[DFT (LDA)] Ba-Pt compound BaPt5 in P6/mmm, #191: volume = 18.5 Å³/atom
[DFT (LDA)] calcium platinum silicide (CaPtSi) in P4/nmm, #129: volume = 19.4 Å³/atom
[PET-MAD-S 1.6 (machine-learned potential)] HfZrGe2O8 in Cmmm, #65: volume = 11.0 Å³/atom
[HSE06+D3(BJ)] platinum nickel sulfide (PtNiS4) in P2/m, #10: volume = 15.8 Å³/atom
[DFT-PBEsol] cadmium scandium selenide (CdScSe2) in P4/mmm, #123: volume = 21.5 Å³/atom
[DFT-HSE06] Al2B4As5P in Cm, #8: volume = 16.1 Å³/atom
[r²SCAN+SOC] Nb-Ir-Pt compound Nb2IrPt5 in I4/mmm, #139: volume = 15.5 Å³/atom
[DFT-PBEsol] La-Au compound La2Au in Fm-3m, #225: volume = 31.9 Å³/atom
[DFT-PBEsol] TaWVC3 in R3: volume = 10.2 Å³/atom
[SOGGA] Ca-Pd-Cu-Zn compound CaPdCuZn in R3m, #160: volume = 18.9 Å³/atom
[optB88-vdW] SrPdSn3 in Fmm2: volume = 27.9 Å³/atom; vs expt.: SrPdSn3 (I4mm): volume 25.77 Å³/atom (diffraction)
[DFT-PBEsol] CsKH2Cl4 in I422, #97: volume = 26.7 Å³/atom
[HISS] titanium tungsten boride (Ti2WB6) in R-3m, #166: volume = 8.3 Å³/atom
[PET-OMAD-S (machine-learned potential)] titania(B): volume = 11.8 Å³/atom; vs expt.: TiO2 (P42/mnm): volume 10.39 Å³/atom (diffraction)
[PET-OMat-S (machine-learned potential)] TiAl3 in P4/mmm: volume = 16.5 Å³/atom
[DFT (LDA)] Pd-Al compound PdAl2 in P-62m, #189: volume = 14.6 Å³/atom
[SevenNet-0 (machine-learned potential)] Cs2Li2SeTe in P4mm, #99: volume = 32.7 Å³/atom
[r²SCAN+rVV10] Pd2Sn2SeS5 in Cm: volume = 23.9 Å³/atom
[PET-OMat-S (machine-learned potential)] potassium lithium vanadium oxide (KLi2VO4) in I-42m, #121, P = 2.5 GPa: volume = 12.5 Å³/atom
[r²SCAN+rVV10] Sc-Cu-Al compound ScCu4Al in F-43m, #216: volume = 13.5 Å³/atom
[DFT-PBEsol] CdGa2Se3Te in P1, #1: volume = 26.8 Å³/atom
[HSEsol] Heusler TiFe2Sn in Fm-3m, #225: volume = 12.9 Å³/atom; vs expt.: volume 14.01 Å³/atom (diffraction)
[DFT-HSE06] Y-Cu-Ga compound Y2Cu2Ga in Cmmm, #65: volume = 20.3 Å³/atom
[DFT-PBEsol] silver cobalt tin sulfide (Ag2CoSnS4) in I-42m, #121, (100)-plane biaxial strain: +1.6%: volume = 21.5 Å³/atom
[DFT-r2SCAN] SrCu2O3 in Cmmm: volume = 13.2 Å³/atom
[DFT-r2SCAN] MoNi2Ru in P4/mmm: volume = 12.5 Å³/atom
[mBEEF] gold bismuth oxide (AuBiO4) in I-4, #82: volume = 16.6 Å³/atom
[BEEF-vdW] ScSBr in C2/m, #12: volume = 30.9 Å³/atom
[optPBE-vdW] Pt3S2SeOTe2 in Cm, #8: volume = 21.2 Å³/atom
[DFT-PBEsol] barium titanium nitride (BaTiN2) in P4/nmm, #129: volume = 15.6 Å³/atom
[PET-MAD-S 1.6 (machine-learned potential)] tetragonal barium yttrium tantalate: volume = 15.1 Å³/atom
[DFT (LDA)] InGa2P2Sb in Imm2, #44: volume = 23.8 Å³/atom